Simulation summary

PET-OMat-S (machine-learned potential) run on orthorhombic trinickel boride (Ni₃B) [Pnma, no. 62], uniaxially strained by +2.4% along [010] finished: volume per atom = 9.5 Å³ per atom [experiment: unstrained Ni3B (Pnma): volume 9.48 Å³/atom (293 K, diffraction)]